Computed values

Compound; Space group; Case; Method; Remark; Result; observed
MgCd2Zn2S5; R3m; -; MACE-MPA-0 (machine-learned potential); without LO-TO splitting; maximum zone-center phonon frequency (no LO-TO splitting) 355 1/cm; -
SnO2; Fddd; -; HSE06@PBE; -; calculated E_gap 3.74 eV; SnO2 (phase not stated): band gap 3.5 eV (before swift heavy ion irradiation)
Pb2ZrVS6; P-3m1; -; optB86b-vdW; -; "density of states within about 0.2 eV of the Fermi energy 0.337 states/eV per atom; spin polarization near the Fermi level 38.21 %; largest atomic spin magnetic moment 0.439 Bohr magnetons"; -
TiP-type MoC; -; lattice fixed to that of MoN; LDA; -; density of states within about 0.2 eV of the Fermi energy 0.330 states/eV per atom; -
LaLuTaNbO8; P2; (010) biaxial strain, ε = +2%; r2SCAN; doubtful; me* 2.98 m_0; -
MgAl2SiO6; P-3m1; (0001) plane strained biaxially by +3%, remaining dimensions unchanged; r2SCAN; -; calculated Eg^dir 1.218 eV; -
rutile GeO2; P42/mnm; -; LDA; -; volume per atom 9.2 Å³/atom; volume 9.22 Å³/atom (diffraction)
TiNi2Au; Fm-3m; -; PET-OMat-S (machine-learned potential); -; volume per atom 13.6 Å³/atom; -
LiVP3O10H; C2; -; PBEsol; -; largest atomic spin magnetic moment 1.484 Bohr magnetons; -
ScBN2; P-3m1; -; rVV10; -; heat of formation -0.17 eV/atom; -
HfFe6Ge6; P6/mmm; magnetic ordering: ferromagnetic; r²SCAN+rVV10; -; calculated E_gap 0.00 eV; -
BaSrTi2O6; Amm2; -; rigid-ion Morse (force field); doubtful; volume per atom 12.4 Å³/atom; -